Relaxed structures from a DFT study of La on Al's site in AlP (F-43m); neutral

They can include metastable forms, forms that only their symmetry keeps from distorting, and reference structures, such as a clean host or a free molecule. Many lattices were held, and may come from another functional.

A supercell with the defect (31 Al, 1 La and 32 P atoms), relaxed in r2SCAN:
64
Lattice="0 10.945 0 -10.945 0 0 0 0 10.945" pbc="T T T"
Al -8.138 2.78 0.021
Al -2.782 2.78 0.004
Al -10.932 5.457 0.013
Al -5.46 5.457 0.012
Al -8.138 8.135 0.004
Al -2.782 8.135 0.021
La -10.932 10.929 0.013
Al -5.46 10.93 0.013
P -4.089 1.352 1.38
P -6.795 4.123 1.391
P -1.355 4.086 1.38
P -9.565 6.828 1.38
P -4.126 6.792 1.39
P -6.831 9.562 1.38
P -9.346 1.571 1.599
P -1.574 9.344 1.599
Al -5.456 2.724 2.751
Al -10.924 2.78 2.807
Al -8.194 5.461 2.751
Al -2.727 5.453 2.751
Al -10.941 8.135 2.807
Al -5.464 8.191 2.751
Al -8.138 10.938 2.807
Al -2.782 10.922 2.807
P -1.355 1.352 4.114
P -4.092 4.089 4.117
P -6.828 6.825 4.117
P -9.565 9.562 4.114
P -6.795 1.363 4.15
P -9.554 4.123 4.15
P -1.366 6.792 4.15
P -4.126 9.552 4.15
Al -8.194 2.724 5.489
Al -2.726 2.723 5.481
Al -10.933 5.457 5.485
Al -5.46 5.457 5.485
Al -8.194 8.191 5.481
Al -2.727 8.191 5.489
Al -10.932 10.93 5.485
Al -5.46 10.93 5.485
P -4.126 1.363 6.819
P -1.366 4.123 6.819
P -9.555 6.792 6.819
P -6.795 9.552 6.819
P -9.565 1.352 6.856
P -6.828 4.089 6.853
P -4.092 6.825 6.853
P -1.355 9.562 6.856
Al -5.464 2.723 8.219
Al -10.941 2.78 8.163
Al -8.194 5.453 8.218
Al -2.726 5.461 8.219
Al -10.924 8.135 8.163
Al -5.456 8.191 8.218
Al -8.138 10.922 8.163
Al -2.782 10.938 8.163
P -1.573 1.571 9.372
P -9.346 9.343 9.371
P -6.831 1.352 9.59
P -9.565 4.086 9.59
P -4.126 4.123 9.579
P -6.795 6.792 9.579
P -1.355 6.828 9.59
P -4.089 9.562 9.59

A supercell with the defect (107 Al, 1 La and 108 P atoms), relaxed in r2SCAN:
216
Lattice="0 16.4175 0 -16.4175 0 0 0 0 16.4175" pbc="T T T"
Al -10.944 0 0
Al -5.474 0 0
La 0 0 0
Al -8.209 2.738 0
Al -13.611 2.806 0.013
Al -5.504 5.504 0.004
Al 0 5.474 0
Al -13.679 8.209 0
Al -8.209 8.209 0
Al -2.738 8.209 0
Al -10.913 10.913 0.004
Al 0 10.944 0
Al -2.806 13.612 0.013
Al -8.209 13.679 0
P -9.577 1.369 1.369
P -4.102 1.368 1.368
P -6.845 4.107 1.371
P -1.368 4.101 1.368
P -12.258 4.16 1.377
P -15.049 6.841 1.369
P -4.107 6.844 1.371
P -9.562 6.855 1.376
P -12.31 9.573 1.371
P -6.855 9.562 1.376
P -1.369 9.577 1.369
P -15.049 12.316 1.368
P -9.573 12.31 1.371
P -4.16 12.258 1.377
P -12.316 15.049 1.368
P -6.841 15.049 1.369
P -14.823 1.594 1.594
P -1.594 14.823 1.594
Al -8.209 0 2.738
Al -10.933 2.743 2.743
Al -5.475 2.737 2.737
Al -13.674 5.485 2.743
Al -8.207 5.475 2.741
Al -2.737 5.475 2.737
Al -10.942 8.211 2.741
Al -5.475 8.207 2.741
Al 0 8.209 2.738
Al -13.68 10.943 2.737
Al -8.211 10.942 2.741
Al -2.743 10.933 2.743
Al -10.942 13.68 2.737
Al -5.485 13.674 2.743
Al -13.611 0.013 2.806
Al -16.405 2.806 2.806
Al -0.013 13.612 2.806
Al -2.806 16.405 2.806
P -6.845 1.371 4.108
P -1.368 1.368 4.102
P -9.571 4.111 4.111
P -4.104 4.104 4.104
P -12.306 6.847 4.111
P -6.84 6.84 4.109
P -1.371 6.844 4.108
P -15.047 9.573 4.108
P -9.577 9.577 4.109
P -4.111 9.571 4.111
P -12.313 12.313 4.104
P -6.847 12.306 4.111
P -15.049 15.049 4.102
P -9.573 15.046 4.108
P -12.258 1.377 4.16
P -15.041 4.16 4.16
P -1.377 12.258 4.16
P -4.16 15.04 4.16
Al -5.504 0.004 5.504
Al 0 0 5.474
Al -13.674 2.743 5.485
Al -8.207 2.742 5.475
Al -2.737 2.737 5.475
Al -10.942 5.476 5.476
Al -5.473 5.473 5.473
Al -0.004 5.504 5.504
Al -13.676 8.211 5.475
Al -8.209 8.209 5.474
Al -2.741 8.207 5.475
Al -16.414 10.913 5.504
Al -10.945 10.945 5.473
Al -5.476 10.942 5.476
Al -13.68 13.68 5.475
Al -8.211 13.676 5.475
Al -2.743 13.674 5.485
Al -10.913 16.414 5.504
P -15.049 1.369 6.841
P -4.107 1.371 6.845
P -12.306 4.111 6.847
P -6.84 4.108 6.84
P -1.371 4.107 6.845
P -9.575 6.842 6.842
P -4.109 6.84 6.84
P -12.309 9.577 6.84
P -6.842 9.575 6.842
P -15.047 12.31 6.845
P -9.577 12.309 6.84
P -4.111 12.306 6.847
P -12.31 15.046 6.845
P -1.369 15.049 6.841
P -9.562 1.376 6.855
P -15.042 6.855 6.855
P -1.376 9.562 6.855
P -6.855 15.042 6.855
Al -13.679 0 8.209
Al -8.209 0 8.209
Al -2.738 0 8.209
Al -10.942 2.742 8.211
Al -5.475 2.742 8.207
Al 0 2.738 8.209
Al -13.676 5.475 8.211
Al -8.209 5.474 8.209
Al -2.741 5.475 8.207
Al -10.943 8.209 8.209
Al -5.474 8.209 8.209
Al 0 8.209 8.209
Al -13.676 10.942 8.207
Al -8.209 10.943 8.209
Al -2.741 10.942 8.211
Al -10.942 13.676 8.207
Al -5.475 13.676 8.211
Al 0 13.679 8.209
P -12.31 1.371 9.573
P -6.855 1.376 9.562
P -1.369 1.369 9.577
P -15.047 4.107 9.573
P -9.577 4.108 9.577
P -4.111 4.111 9.571
P -12.309 6.84 9.577
P -6.842 6.842 9.575
P -1.376 6.855 9.562
P -15.042 9.562 9.562
P -9.575 9.575 9.575
P -4.109 9.577 9.577
P -12.306 12.306 9.571
P -6.84 12.309 9.577
P -1.371 12.31 9.573
P -15.049 15.049 9.577
P -9.562 15.042 9.562
P -4.107 15.046 9.573
Al -10.913 0.004 10.913
Al 0 0 10.944
Al -13.68 2.737 10.942
Al -8.211 2.742 10.942
Al -2.743 2.743 10.933
Al -16.414 5.504 10.913
Al -10.945 5.473 10.945
Al -5.476 5.476 10.942
Al -13.676 8.207 10.942
Al -8.209 8.209 10.943
Al -2.741 8.211 10.942
Al -10.942 10.942 10.942
Al -5.473 10.945 10.945
Al -0.004 10.913 10.913
Al -13.674 13.674 10.933
Al -8.207 13.676 10.942
Al -2.737 13.68 10.942
Al -5.504 16.414 10.913
P -15.049 1.368 12.316
P -9.573 1.371 12.31
P -4.16 1.377 12.258
P -12.313 4.104 12.313
P -6.847 4.111 12.306
P -1.377 4.16 12.258
P -15.047 6.844 12.31
P -9.577 6.84 12.309
P -4.111 6.847 12.306
P -12.306 9.571 12.306
P -6.84 9.577 12.309
P -1.371 9.573 12.31
P -15.041 12.258 12.258
P -9.571 12.306 12.306
P -4.104 12.313 12.313
P -12.258 15.04 12.258
P -6.845 15.046 12.31
P -1.368 15.049 12.316
Al -2.806 0.013 13.611
Al -0.013 2.806 13.611
Al -16.405 13.612 13.611
Al -13.611 16.405 13.611
Al -8.209 0 13.679
Al -10.942 2.737 13.68
Al -5.485 2.743 13.674
Al -13.68 5.475 13.68
Al -8.211 5.475 13.676
Al -2.743 5.485 13.674
Al -10.942 8.207 13.676
Al -5.475 8.211 13.676
Al 0 8.209 13.679
Al -13.674 10.933 13.674
Al -8.207 10.942 13.676
Al -2.737 10.943 13.68
Al -10.933 13.674 13.674
Al -5.475 13.68 13.68
P -1.594 1.594 14.823
P -14.823 14.823 14.823
P -12.316 1.368 15.049
P -6.841 1.369 15.049
P -15.049 4.101 15.049
P -9.573 4.107 15.047
P -4.16 4.16 15.041
P -12.31 6.844 15.047
P -1.369 6.841 15.049
P -6.855 6.855 15.042
P -15.049 9.577 15.049
P -9.562 9.562 15.042
P -4.107 9.573 15.047
P -12.258 12.258 15.041
P -6.845 12.31 15.047
P -1.368 12.316 15.049
P -9.577 15.049 15.049
P -4.102 15.049 15.049
Al -2.806 2.806 16.405
Al -10.913 5.504 16.414
Al -5.504 10.913 16.414
Al -13.611 13.612 16.405

A supercell with the defect (31 Al, 1 La and 32 P atoms), relaxed in HSE06 with r2SCAN's correction to the forces for the k-mesh:
64
Lattice="0 10.9393 0 -10.9393 0 0 0 0 10.9393" pbc="T T T"
Al -8.143 2.793 0.005
Al -2.793 8.143 0.005
La 0 10.934 0.001
P -4.098 1.365 1.366
P -6.802 4.133 1.376
P -1.365 4.097 1.366
P -9.571 6.838 1.366
P -4.135 6.801 1.376
P -6.838 9.57 1.366
P -9.354 1.582 1.582
P -1.586 9.35 1.586
Al -5.463 2.736 2.735
Al -8.2 5.472 2.735
Al -2.735 5.465 2.735
Al -5.471 8.201 2.735
Al -8.142 0.007 2.792
Al -10.929 2.793 2.791
Al -0.005 8.143 2.793
Al -2.793 10.93 2.793
P -6.802 1.376 4.134
P -1.365 1.365 4.098
P -9.56 4.134 4.134
P -4.101 4.1 4.101
P -6.835 6.835 4.101
P -1.376 6.801 4.135
P -9.571 9.57 4.098
P -4.135 9.559 4.135
Al -8.2 2.736 5.471
Al -2.735 2.736 5.464
Al -10.937 5.468 5.467
Al -5.467 5.468 5.467
Al -8.2 8.201 5.463
Al -2.735 8.201 5.471
Al -10.937 10.938 5.467
Al -5.468 10.938 5.467
P -9.571 1.365 6.838
P -4.134 1.375 6.802
P -6.835 4.1 6.836
P -1.376 4.133 6.802
P -9.56 6.801 6.802
P -4.101 6.835 6.836
P -6.802 9.559 6.802
P -1.365 9.57 6.838
Al -2.791 0.007 8.143
Al -0.005 2.793 8.143
Al -10.929 8.144 8.142
Al -8.143 10.931 8.142
Al -5.471 2.736 8.2
Al -8.2 5.465 8.199
Al -2.735 5.472 8.2
Al -5.464 8.201 8.2
P -1.582 1.581 9.354
P -9.353 9.353 9.353
P -6.838 1.365 9.571
P -9.571 4.097 9.571
P -4.134 4.133 9.56
P -6.802 6.801 9.56
P -1.365 6.838 9.571
P -4.098 9.57 9.571
Al -2.791 2.793 10.929
Al -10.937 5.468 10.937
Al -5.468 5.468 10.937
Al -8.142 8.144 10.928
Al -5.467 10.938 10.937

A supercell with the defect (31 Al, 1 La and 32 P atoms), relaxed in PBEsol with r2SCAN's correction to the forces for the k-mesh:
64
Lattice="0 10.9427 0 -10.9427 0 0 0 0 10.9427" pbc="T T T"
Al -5.471 0 0
La 0 0 0
Al -8.149 2.794 0.004
Al -5.471 5.472 0
Al 0 5.472 0
Al -2.793 8.15 0.004
P -4.101 1.367 1.368
P -6.807 4.135 1.378
P -1.368 4.1 1.368
P -9.576 6.841 1.368
P -4.136 6.806 1.378
P -6.842 9.575 1.368
P -9.362 1.581 1.582
P -1.582 9.361 1.582
Al -5.468 2.738 2.737
Al -8.205 5.475 2.737
Al -2.737 5.469 2.737
Al -5.474 8.206 2.737
Al -8.149 0.005 2.793
Al -10.937 2.794 2.793
Al -0.004 8.15 2.793
Al -2.793 10.938 2.793
P -6.807 1.377 4.136
P -1.368 1.367 4.101
P -9.565 4.135 4.136
P -4.104 4.103 4.104
P -6.84 6.839 4.104
P -1.378 6.806 4.136
P -9.576 9.575 4.101
P -4.136 9.564 4.136
Al -5.471 0 5.471
Al 0 0 5.471
Al -8.205 2.738 5.474
Al -2.737 2.738 5.468
Al -5.471 5.472 5.471
Al 0 5.472 5.471
Al -8.205 8.206 5.468
Al -2.737 8.206 5.474
P -9.576 1.367 6.842
P -4.136 1.377 6.807
P -6.84 4.103 6.84
P -1.378 4.135 6.807
P -9.565 6.806 6.807
P -4.104 6.839 6.84
P -6.807 9.564 6.807
P -1.368 9.575 6.842
Al -2.793 0.005 8.149
Al -0.004 2.794 8.149
Al -10.937 8.15 8.149
Al -8.149 10.938 8.149
Al -5.474 2.738 8.205
Al -8.205 5.469 8.205
Al -2.737 5.475 8.205
Al -5.468 8.206 8.205
P -1.582 1.581 9.362
P -9.362 9.361 9.362
P -6.842 1.367 9.576
P -9.576 4.1 9.576
P -4.136 4.135 9.565
P -6.807 6.806 9.565
P -1.368 6.841 9.576
P -4.101 9.575 9.576
Al -2.793 2.794 10.937
Al -8.149 8.15 10.937
